Computed values

[DFT-PBEsol] Al3B4N7 [No. 160], at 10 GPa: wavenumber of the lowest-lying optical phonon at the Brillouin zone centre (negative if imaginary) = 105.9 cm^-1, Tr(κL)/3 at 300 K = 88.82 W m-1 K-1, κL (⊥ c, 300 K) = 100.7 W m-1 K-1, lattice thermal conductivity parallel to c (300 K) = 64.97 W m-1 K-1, lattice thermal conductivity (κxx + κyy + κzz)/3 at 300 K with one isotope per element = 92.33 W m-1 K-1
[r2SCAN+D3(BJ)] 1T-SnSe2 [P-3m1]: atomic volume = 26.3 Å3/atom; vs expt.: volume = 25.73 Å³/atom (diffraction)